Computed values

Compound; Space group; Case; Theory; Remark; Result; measured
Sc5InAlN7; R3m; -; PET-OMat-S+D3(BJ) (machine-learned potential); -; "elastic constant C44 118.1 GPa; Poisson's ratio (Hill average) 0.232; longitudinal speed of sound in a polycrystal 8.720 km/s; transverse speed of sound in a polycrystal 5.149 km/s; elastic Debye temperature 763.5 K"; -
CdHOBr; P63mc; +4.5% (0001) biaxial strain; r2SCAN+D3(BJ); -; static dielectric constant 10.3; -
AuCu2Ir6Ta3; Immm; -; MACE-MPA-0 (machine-learned potential); -; volume 15.0 Å³/atom; -
CaSnTe2; R-3m; -; DD-r2SCANH; -; theoretical band gap 1.67 eV; -
Li2PbF6; P-31m; -; GGA-PBEsol; -; formation energy -2.42 eV/atom; -
Zr4CN3; Amm2; -; r²SCAN; -; formation energy -1.25 eV/atom; -
LaAuZn2Sn; I4mm; -; MGGAC; -; density of states within about 0.2 eV of the Fermi level 0.396 states/eV per atom; -
Zn7S4Te3; R3m; -; PET-OMat-S (machine-learned potential); -; volume 24.0 Å³/atom; -
HfV3P2; I4mm; +1.5% biaxial strain in the (110) plane; MS-B86bl; -; "density of states within about 0.2 eV of the Fermi level 0.736 states/eV per atom; energy relative to the unstrained cell 8.216 meV/atom; mean in-plane stress, positive in tension 6.303 GPa"; -
B19 PtV; -; uniaxial strain ∥ [010]: +1.6%; HSE; -; volume 13.9 Å³/atom; unstrained PtV (P4/mmm): volume 14.08 Å³/atom (diffraction)
monoclinic SiAs; -; pressure: 3 GPa; HSE06+D3(BJ); -; theoretical band gap 0.73 eV; SiAs (C2/m) at ambient pressure: band gap 1.45 eV (powder, diffuse reflectance)
ZnCaSrAs2; Cmc21; +1.6% equibiaxial strain in (100), other strain components zero; r2SCAN+SOC; -; theoretical band gap 0.99 eV; -
L10 IrMn; P4/mmm; +2.25% uniaxial strain along [001]; GGA-PBEsol; -; volume 12.8 Å³/atom; unstrained IrMn (P4/mmm): volume 13.53 Å³/atom (diffraction)
Li2Ge; Cmcm; -; GGA-PBEsol; without LO-TO splitting; highest zone-center phonon 407 cm-1; -
Ca2SrSi; P4/mmm; -; HSE12s; doubtful; density of states within about 0.2 eV of the Fermi level 0.738 states/eV per atom; -
Sn4CoFe; I422; -; HSE; doubtful; volume 19.9 Å³/atom; -